Simulation summary

VCu3Se3S (R3m) was studied in PET-OMat-S (machine-learned potential), where its shear modulus (Hill average) equals 21.28 GPa, its Young's modulus (Hill average) equals 53.63 GPa, its highest zone-centre vibration of the computed cell equals 411.9 cm⁻¹, its energy of mixing from Cu3VSe4 and Cu3VS4 in the P-43m structure equals -2.126 meV/atom, its Poisson's ratio (Hill average) equals 0.260 and its longitudinal speed of sound in a polycrystal equals 3.655 km/s.
Within PET-OMat-S (machine-learned potential), the Se(S)× defect in ordered ZnS0.5Se0.5 (P-4m2) (under +3% of biaxial strain in the (001) plane, 32-atom cell, from the pure elements) is found to have a formation energy of 0.1 eV.
Within GGA-PBE, Zr2VC3 (Immm) is found to have a density of states within about 0.4 eV of the Fermi level of 0.354 states/eV per atom.
Within GGA-PBEsol, rock-salt thorium nitride is found to have a volume of 17 Å³/atom. Experimentally, ThN (Fm-3m) has a volume of 17.01 Å³/atom (diffraction).
Within GGA-PBEsol, ordered Ga0.2Al0.8P0.4Sb0.6 (R3m) is found to have a lowest optical phonon at the zone centre (negative if imaginary) of 38.81 cm⁻¹.
Within PBE+D3(BJ), the (110) surface of zinc-blende AlAs (F-43m) (4.1 Å film) is found to have a surface energy of 0.8 J/m2.
Within PBE+D3(BJ), ordered WSe1.5S0.5 (Cm) is found to have a highest zone-centre vibration of the computed cell of 390.6 cm⁻¹ and an energy of mixing from WS2 and WSe2 in the R3m structure of 2.763 meV/atom.
The Bi(i)× defect in NaBiF6 (sodium hexafluorobismuthate) (Fm-3m) (32-atom cell) was studied in vdW-DF (remark: doubtful), where its net spin moment of the cell equals 0.001 μB and its largest spin moment on one atom equals 0.000 μB.
Si3Ge2Sn (P3m1) was studied in GGA-PBEsol, where its lattice constant a equals 4.032 Å, its lattice constant c equals 9.893 Å, its density equals 4.152 g/cm³, its mean distance to the nearest neighbour equals 2.418 Å and its shortest distance between two atoms other than H equals 2.347 Å.
The Si(Ga) defect in GaAg3 (Pm-3m) (1 in 8) was studied in r²SCAN (remark: doubtful), where its substitution energy equals 0.8 eV.
the WC-type molybdenum mononitride(11-20) surface (10.0 Å film) was studied in GGA-PBEsol, where its mean distance to the nearest neighbour equals 2.116 Å, its distance between the film's outermost nuclei equals 8.398 Å and its shortest distance between two atoms equals 2.060 Å.
Within SevenNet-l3i5 (machine-learned potential), the (010) surface of HfZrN2 (C2/m) (6.4 Å film) is found to have a surface energy of 2.0 J/m2.
The Ga(In)× defect in Ga2In2K (I4/mmm) (25-atom cell, from the pure elements) was studied in PET-MAD-S 1.6 (machine-learned potential), where its formation energy equals 0.2 eV.
Within GGA-PBEsol, As substituting for Se (next to 2 Nb and 1 W) in a sheet of NbWS2Se2 (under +1.6% of biaxial strain in its plane, 12.5% As) (remark: doubtful) is found to have a work function of 5.5 eV.
The V(O)× defect (site 2 of 4) in Pt3InAgO8 (R3m) (26-atom cell, from the pure elements) was studied in SevenNet-0 (machine-learned potential), where its formation energy equals 2.0 eV.
A sheet of ordered WSe0.5Te1.5 (Pm) (3 layers) was studied in PBE+D3(BJ) (remark: doubtful), where its work function equals 4.4 eV.
A (0001) film of GaBa3N3 (about 8 Å thick (on the ordered crystal's own axes), with In for the outermost Ga) was studied in HSE, where its calculated smallest direct gap equals 1.618 eV.
A sheet of ordered Sn0.5Ge0.5S2 (I4_1/a) (1 layer) was studied in PBE+D3(BJ), where its mean electron effective mass equals 0.32 m_e.
A sheet of ordered Na0.5Li0.5NbBr6 (Pc) (1 layer) was studied in r²SCAN+rVV10 (remark: doubtful), where its electron affinity equals 5.3 eV.
ordered Al0.3In0.5Ga0.2As0.4Sb0.6 (Pm) was studied in r²SCAN, where its formation energy equals -0.3 eV/atom.
the WSiC2(11-20) surface (P3m1) (6.2 Å film) was studied in PET-OMat-S (machine-learned potential), where its surface energy equals 1.9 J/m2.
Within GGA-PBEsol, the (010) surface of RuIrGe2 (Pmn21) (11.8 Å film) is found to have a work function of 4.8 eV.
Within DFT-LDA, ZrGe2Si3N8 (Pm) is found to have a volume of 12 Å³/atom.
the ordered Mg0.25Cd0.5Zn0.25S(11-20) surface (P3m1) (10.0 Å film) was studied in MACE-MPA-0 (machine-learned potential), where its surface energy equals 0.3 J/m2.